First-principles data

Calculations on YPtAlGe (Cmcm) with PET-OMAD-S (machine-learned potential) yield an average volume per atom of 18.9 Å3/atom.

Calculations on rhombohedral LiCdSeH (R-3m) with PET-OMat-S (machine-learned potential) yield an average volume per atom of 19.4 Å3/atom.

With r2SCAN+D3(BJ), we obtain for monoclinic SnZrSe2Te2 (Cm) an average volume per atom of 29.6 Å3/atom.

Calculations on tetragonal SrAgTeBr (P4/nmm) with PBEsol yield an average volume per atom of 27.0 Å3/atom.

With PBEsol, we obtain for rhombohedral ordered Cd0.8Zn0.2Se (R-3m) an average volume per atom of 21.6 Å3/atom.

Calculations on tetragonal V4Mn (I4/m) with HSE06 yield an average volume per atom of 12.4 Å3/atom.

With HSE06, we obtain for rhombohedral RuNi2Si4 (R-3m) an average volume per atom of 13.2 Å3/atom.

Calculations on LaMnOTe2 (C2/m) with r2SCAN yield an average volume per atom of 23.4 Å3/atom.

Calculations on tetragonal ZrTiZnGa (I-4m2) (-1.2% biaxial strain in the (001) plane) with r2SCAN yield an average volume per atom of 16.8 Å3/atom.

With HSE06, we obtain for monoclinic SrBa2PbTe4 (P2/m) an average volume per atom of 39.8 Å3/atom.

Calculations on orthorhombic Zr2Co2Cu (Immm) with PET-OMat-S (machine-learned potential) yield an average volume per atom of 15.4 Å3/atom.

Calculations on monoclinic HgZn2Te3 (Cm) (Cm order) with PBEsol yield an average volume per atom of 29.8 Å3/atom.

With r2SCAN+rVV10, we obtain for rhombohedral PbZnSSe (R3m) (at 1 GPa) an average volume per atom of 26.6 Å3/atom.

Calculations on rhombohedral WSi4C5 (R3m) with r2SCAN yield an average volume per atom of 10.9 Å3/atom.

Calculations on trigonal ZrNbC2 (P-3m1) with r2SCAN+SOC yield an average volume per atom of 12.1 Å3/atom.

With HSE06, we obtain for tetragonal Ag2MnCl4 (I-4) an average volume per atom of 29.2 Å3/atom.

With r2SCAN, we obtain for cubic hafnium oxysulfide (P213) (+3% uniaxial strain along [001]) an average volume per atom of 15.4 Å3/atom.

With r2SCAN, we obtain for V3SnO8 (P2) (+2.25% biaxial strain in the (100) plane) an average volume per atom of 10.5 Å3/atom.

Calculations on monoclinic Cu2HgSiSeS2Te (Cm) with SevenNet-l3i5 (machine-learned potential) yield an average volume per atom of 22.8 Å3/atom.

With HSE06, we obtain for tetragonal calcium molybdate (I41/a) (at 16 GPa) an average volume per atom of 11.4 Å3/atom. When CaMoO4 (I41/a) at ambient pressure is measured, the volume is 12.99 Å³/atom (298 K, diffraction).

Calculations on Pt5Sn2 (P4/mmm) (-1% uniaxial strain along [110]) with PET-OMat-S (machine-learned potential) yield an average volume per atom of 18.0 Å3/atom.

With PBEsol, we obtain for monoclinic Ta2NbS4 (Pm) an average volume per atom of 18.7 Å3/atom.

Calculations on antifluorite dimagnesium carbide with PBEsol+D3(BJ) yield an average volume per atom of 12.8 Å3/atom.

Calculations on monoclinic GaAlBSb3 (Cm) with SevenNet-0 (machine-learned potential) yield an average volume per atom of 25.2 Å3/atom.

Calculations on CaZnOS (P63mc) with MACE-MPA-0 (machine-learned potential) yield an average volume per atom of 17.7 Å3/atom.

With LDA, we obtain for monoclinic SiH2Br2 (C2/c) an average volume per atom of 19.1 Å3/atom.

Calculations on trigonal Ni2CoAl3 (P3m1) with r2SCAN+rVV10 yield an average volume per atom of 12.5 Å3/atom.

With SevenNet-0+D3(BJ) (machine-learned potential), we obtain for BaSrZr2O6 (Amm2) an average volume per atom of 14.9 Å3/atom.

Calculations on monoclinic Ni4AgPdSn8 (C2/m) (-3% biaxial strain in the (001) plane) with HISS yield an average volume per atom of 18.4 Å3/atom.

Calculations on Cr2N (P42/mnm) with r2SCAN yield an average volume per atom of 9.6 Å3/atom. Measurements on Cr2N (P-31m) find a volume of 9.97 Å³/atom (diffraction).

With PET-OMAD-S (machine-learned potential), we obtain for rhombohedral KRhSe2 (R-3m) (-1% uniaxial strain along [0001]) an average volume per atom of 22.0 Å3/atom.

With MACE-MPA-0 (machine-learned potential), we obtain for monoclinic VMoGe3As (Cm) an average volume per atom of 15.3 Å3/atom.